r2SCAN+rVV10 run on ReTe2 (P-1) finished: volume per atom = 26 Å³ per atom
r2SCAN+rVV10 run on KHg2I (Cmcm) finished: volume per atom = 35 Å³ per atom
r²SCAN run on Al26O38(O2) (C2/m) finished: volume per atom = 10 Å³ per atom
r²SCAN run on Cu3AsSeS3 (Cm) finished: volume per atom = 19 Å³ per atom
r²SCAN run on PaSiSe (Immm) finished: volume per atom = 24 Å³ per atom
r²SCAN run on Cr2TiB4 (Immm), NM calculation finished: volume per atom = 8 Å³ per atom
HSE06 run on Ag2Ba5Li3Te5F5 (P-4m2) finished: volume per atom = 25 Å³ per atom
r2SCAN+rVV10 run on EuMg3B8F32 (P-1) finished: volume per atom = 11 Å³ per atom
r²SCAN run on Sn2InCuCo2Ta2Hf (P3m1) finished: volume per atom = 18 Å³ per atom
r2SCAN+rVV10 run on hexagonal Gd2O3 (P-3m1) finished: volume per atom = 14 Å³ per atom [measured: Gd2O3 (Ia-3): volume 15.80 Å³/atom (293 K, diffraction)]
r²SCAN run on Al2BiYO6 (R3) finished: volume per atom = 11 Å³ per atom
r²SCAN run on Sc3TlO5 (Cmcm) finished: volume per atom = 15 Å³ per atom